First-principles data

DFT-LDA gives tetragonal Cu2AgZn (space group P4/mmm) (keeping the Pd2AgZn lattice) a density of states within about 0.2 eV of the Fermi energy of 0.298 states/eV per atom and a ⟨vF⟩ of 10.06 10⁵ m/s.
rVV10 predicts that WNb3Se4Te4 (space group P3m1) has an elastic stiffness coefficient c33 of 52.64 GPa, an elastic stiffness coefficient c44 of 10.10 GPa and a Poisson's ratio νH in the Hill approximation of 0.325.
HSE06 hybrid DFT gives monoclinic ordered Mg0.25Zn0.75Se (space group Pm) a CBM effective mass of 0.15 m_e.
SOGGA11 gives trigonal SrV2PdS8 (space group P-3) (remark: doubtful: it includes the strain energy of another functional's geometry) a formation energy per atom of -0.44 eV/atom.
PET-OMat-S (machine-learned potential) predicts that Cs2NaLiZn2Se4 (space group C222) has a lowest zone-centre optic mode frequency (negative when imaginary) of 40.27 cm-1.
SevenNet-l3i5 (machine-learned potential) predicts that Cu3Au-type NbIr3 (ε_biax = +2.25% in the (001) plane, all other strains zero) has a lowest zone-centre optic mode frequency (negative when imaginary) of 74.55 cm-1.
HSE06 hybrid DFT gives CdCo2O3 (space group P3m1) (remark: not the ground state) a formation energy per atom of -1.31 eV/atom.
optB88-vdW gives trigonal SrRh2Sb2 (space group P3_221) a density of states within about 0.4 eV of the Fermi energy of 0.427 states/eV per atom.
PBE0 gives tetragonal AgAl2AsSe2 (space group I-4m2) an average volume per atom of 24.1 A^3/atom.
OFR2 predicts that trigonal SnPtS4 (space group P-3m1) (+1.5% uniaxial deformation along [1-100]) has a calculated band gap of 0.79 eV.
RS-DDH gives wurtzite gallium monophosphide (space group P6_3mc) (at 1 GPa) a calculated band gap of 2.12 eV. Measurements on GaP (P63mc) find a band gap of 2.19 eV (nanostructure, film, 10 K, photoluminescence excitation).
optB88-vdW gives orthorhombic NbWMo2 (space group Imm2) an average volume per atom of 16.5 A^3/atom.
r2SCAN meta-GGA predicts that trigonal ordered Ga0.75Al0.25N (space group P3m1) (+1.2% biaxial strain parallel to (0001)) has an average volume per atom of 11.4 A^3/atom.
MACE-MPA-0 (machine-learned potential) predicts that cubic TiRhAs (space group F-43m) has a formation energy per atom of -0.79 eV/atom.
PBEsol+D3(BJ) predicts that zinc-blende burnt lime has a formation energy per atom of -3.01 eV/atom. Measurements on CaO (cubic, Fm-3m) find a formation enthalpy of -635.1 kJ/mol, or -3.291 eV/atom (298 K).
GGA-PBEsol predicts that orthorhombic La6Cu3Ni (space group Amm2) (+1% uniaxial deformation along [010]) has a calculated band gap of 0.00 eV.